DFT results

At the MACE-MPA-0 (machine-learned potential) level, PbSi₅N₈ (space group Pm) shows a volume of 11.6 Å³/atom. At the PBE level, Li₂BaI₄ (space group P4̄2m) shows a mean electron effective mass of 0.44 m_e. At the LDA level, LiAg7 (space group Fm-3m) shows a bulk modulus of 119 GPa. According to MACE-MPA-0 (machine-learned potential), MoTi₃Ge₄ (space group R3) has a lowest optical phonon at the zone centre (negative if imaginary) of 83.05 cm⁻¹. According to LDA, Mo₂N (space group R3̄m) (+0.75% uniaxial strain parallel to [0001]) has a density of states within about 0.2 eV of the Fermi level of 0.564 states/eV per atom and a mean Fermi velocity of 4.121 10⁵ m/s. At the PBEsol level, wurtzite GaN (+3% biaxial strain parallel to (112̄0)) shows a lowest optical phonon at the zone centre (negative if imaginary) of 134.9 cm⁻¹. At the PBE+D3(BJ) level, CuSnO2 (space group P4mm) (-2.4% biaxial strain in the (001) plane) (remark: doubtful) shows a volume of 15.4 Å³/atom. According to WC, NaLaZr₂O₆ (space group Fm3̄m) (remark: doubtful: it includes the strain energy of another functional's geometry) has a formation energy of -3.14 eV/atom. At the LDA level, CoVO4 (space group Cmmm) shows a formation energy of -2.13 eV/atom. According to optB88-vdW, Al (space group I41/amd) has a density of states within about 0.2 eV of the Fermi level of 0.504 states/eV per atom, a mean Fermi velocity of 13.46 10⁵ m/s, a Drude plasma energy (mean over directions) of 12.22 eV, a Drude plasma energy (in the basal plane) of 11.80 eV, a Drude plasma energy (along c) of 13.04 eV and a resistivity times mean free path, ρλ (mean over directions) of 4.872 10⁻¹⁶ Ω m². As measured, Al (Fm-3m) has a plasma energy of 15.3 eV (Drude fit to optical data), a plasma energy of 14.98 eV, a plasma energy of 12.5 eV (298 K, intraband Drude strength, optical) and a product of resistivity and mean free path of 7.6 10⁻¹⁶ Ω m² (single crystal, by Fuchs' model, residual resistivity against thickness). At the PET-OMat-S (machine-learned potential) level, SnSi₅C₆ (space group P3m1) shows a shear modulus (Hill average) of 157.5 GPa, a Young's modulus (Hill average) of 367.4 GPa, an elastic constant C11 of 399.4 GPa, an elastic constant C12 of 86.05 GPa, an elastic constant C13 of 50.25 GPa and an elastic constant C33 of 481.1 GPa. According to PET-MAD-S 1.6 (machine-learned potential), GeSi₇ (space group P4̄3m) (-2.4% biaxial strain parallel to (001)) has an energy relative to the unstrained cell of 10.96 meV/atom and a mean in-plane stress, positive in tension of -3.716 GPa. At the PET-MAD-S 1.6 (machine-learned potential) level, Si₆C₅Ge (space group R3) shows a volume of 11.8 Å³/atom. At the r2SCAN+D3(BJ) level, BiAlPAs (space group P3m1) shows a density of states within about 0.2 eV of the Fermi level of 0.102 states/eV per atom. According to r2SCAN, GaAl3N4 (space group P-4m2) (at 5 GPa) has a volume of 10.4 Å³/atom. At the PBEsol level, CoAgRu (space group I4mm) shows a density of states within about 0.2 eV of the Fermi level of 1.137 states/eV per atom, a mean Fermi velocity of 2.784 10⁵ m/s, a spin polarisation near the Fermi level of -5.20 % and a largest spin moment on one atom of 0.184 μB.